Computed values

DFT (PBEsol) predicts that indium nitride [F4̄3m, cubic] has a lattice thermal conductivity (κ_xx + κ_yy + κ_zz)/3 at room temperature of 115.9 W m-1 K-1 and an average lattice thermal conductivity of the isotopically pure crystal at room temperature of 117.4 W m-1 K-1. In experiments on InN (P63mc), the thermal conductivity is 120 W/(m K) (295 K). HSE06 hybrid DFT gives TaRuCoAl [P4mm, tetragonal] a computed VBM–CBM gap of 0.00 eV. DFT-LDA gives Bi₄Te₄SeS [P2/m, monoclinic] a volume of 30.7 Å³/atom. r2SCAN meta-GGA predicts that Mo₂Rh₃Ni [P6̄m2, hexagonal] has a computed VBM–CBM gap of 0.00 eV. rVV10 gives Sb₃P [P1̄, triclinic] a density of states N(E) averaged over approximately E_F ± 0.2 eV of 0.072 states/eV per atom. PET-OMat-S (machine-learned potential) predicts that In₂GaP₂Sb [P3m1, trigonal] has a formation enthalpy of -0.13 eV atom⁻¹. DFT (PBEsol) gives Cd₃In₂GaP₃Se₃ [Cm, monoclinic] (at a pressure of 2 GPa) (remark: without LO-TO splitting) a highest optical phonon frequency at Γ of 361 cm⁻¹. DFT-LDA gives Y₂CuZnAs₂O₂ [P4̄m2, tetragonal] (biaxial ε_∥ = +0.8%, (110) plane) a density of states N(E) averaged over approximately E_F ± 0.2 eV of 0.188 states/eV per atom, a ΔE vs. the undeformed cell of 1.047 meV/atom and a mean in-plane stress (negative in compression) of 1.308 GPa.